Simulation summary

The (11-20) facet of ZrSrO₂ [R3m] (3.6 Å film) was studied in DFT-PBE, where its WF equals 1.15 eV.
A sheet of Sb2SeTe2 [R3m] (2 layers) was studied in PBE0@PBE (remark: doubtful), where its ionisation energy equals 4.76 eV.
The (0 1 0) facet of bismuth antimonate [Cmmm] (3.7 Å film) was studied in DFT-PBE, where its mean nearest-neighbor separation equals 2.107 angstrom, its distance between the top and bottom atomic planes of the slab equals 2.564 angstrom and its minimum interatomic distance equals 2.068 angstrom.
Within DFT-r2SCAN, the (1 0 0) facet of BTaO₄ [I4₁/amd] (9.3 Å film) is found to have an ionisation energy of 7.58 eV.
Within rev-vdW-DF2, aluminum-site germanium in AlCuNi [P3m1] (11.1% Ge) is found to have a D(E) averaged from about 0.4 eV below to about 0.4 eV above E_F of 0.577 states/eV per atom.
Measurements on ZrSiO4 (phase not stated) find a formation enthalpy of -2033.4 kJ/mol (298 K). Within DFT-PBE, ZrSiO4 [C2] is found to have an E_f of -2.98 eV/atom.
Selenium-site chlorine (site 3 of 5) in W₂Nb₂S₃Se₅ [P3m1] (20% Cl) was studied in DFT (LDA), where its D(E) averaged from about 0.4 eV below to about 0.4 eV above E_F equals 0.230 states/eV per atom.
Measurements on bulk HfO2 (monoclinic, P21/c) find a smallest direct gap of 5.61 eV (powder, 300 K, diffuse reflectance). Within HSE06@PBE, the (0 0 1) facet of rutile hafnium(IV) oxide [P4₂/mnm] (14.6 Å film) is found to have a calculated direct gap E_g,dir of 5.205 eV.
Within DFT-PBEsol, Mo₂W₃ [C2/m] is found to have a lattice parameter a of 12.96 angstrom, a lattice constant b of 4.439 angstrom, a c-axis lattice parameter of 2.730 angstrom, a mass density of 15.88 g/cm3, a mean nearest-neighbor separation of 2.719 angstrom and a lattice angle β of the conventional cell of 98.03 °.
A neutral indium-on-aluminum antisite defect in AlIn₃N₄ [P3m1] (32-atom cell) was studied in HSE06@PBE, where its calculated largest energy gap near the Fermi level equals 1.201 eV and its calculated energy separation between the highest filled and lowest empty states equals 1.201 eV.
Within DFT-r2SCAN, the neutral nitrogen vacancy in NbTaN₂ [P-6m2] (48-atom cell, from the pure elements) is found to have a formation energy E_f of 3.11 eV.
The (0001) surface of β-Sn3N4 [P63/m] (8.7 Å film) was studied in LAK, where its electron affinity (EA) equals 5.63 eV.
The (010) surface of In3Al2GaP3As3 [Cm] (12.3 Å film) was studied in revPBE (remark: doubtful: it includes the strain energy of another functional's geometry), where its surface energy γ equals 0.58 J m⁻².
Ni2AuAg [C2/m] was studied in DFT-PBE, where its magnetization M equals 0.21 μB/atom.
SnSi₃O₈ [C2] was studied in rigid-ion Morse (force field), where its average volume per atom equals 14.8 Å3/atom.
A two-dimensional structure of SnGeBiSb₃Se₈ was studied in DFT-PBEsol, where its E_f equals -0.26 eV/atom.
The (11-20) facet of PbSn₄S₃Te₂ [R3m] (6.5 Å film) was studied in DFT-r2SCAN (remark: doubtful: it includes the strain energy of another functional's geometry), where its surface energy γ equals 0.33 J m⁻².
Within DFT-PBE, Si₃C₂Ge [Imm2] is found to have a lattice parameter a of 3.241 angstrom, a lattice constant b of 10.22 angstrom, a c-axis lattice parameter of 4.853 angstrom, a mass density of 3.739 g/cm3, a mean nearest-neighbor separation of 2.000 angstrom and a minimum interatomic distance of 1.927 angstrom.
Within DFT-r2SCAN, the neutral tellurium vacancy (next to 3 Sb and 3 Sc) in ScGeSbTe₄ [R3m] (28-atom cell, from the pure elements) (remark: doubtful: it includes the strain energy of another functional's geometry) is found to have a formation energy E_f of 2.78 eV.
Experiment gives ZrO2 (monoclinic, P21/c) a mean surface energy of 3.4 J/m² (surface enthalpy, anhydrous surface, averaged over facets, calorimetry on nanoparticles). The (001) surface of ZrO2 [Pnma] (9.7 Å film) was studied in DFT-PBEsol, where its surface energy γ equals 0.82 J m⁻².
Experimentally, BN (cubic, F-43m) has an electron affinity of -0.3 eV. Within DFT-HSE06, a two-dimensional structure of r-boron nitride [R3m] (3 layers) (remark: doubtful) is found to have an electron affinity (EA) of 0.87 eV.
Within PET-OMat-S+D3(BJ) (machine-learned potential), LaCaNaI₆ [P312] (remark: without LO-TO splitting) is found to have a highest-frequency Γ mode without LO–TO splitting of 162 cm-1.
Within DFT (LDA), the (100) surface of Ga4AlSb5 [Imm2] (6.6 Å film) is found to have an ionisation energy of 4.83 eV.
Within DFT-PBE, neutral interstitial oxygen in TiZr₂HfO₈ [P-42m] (24-atom cell) is found to have a calculated largest energy gap near the Fermi level of 3.116 eV and a calculated energy separation between the highest filled and lowest empty states of 3.116 eV.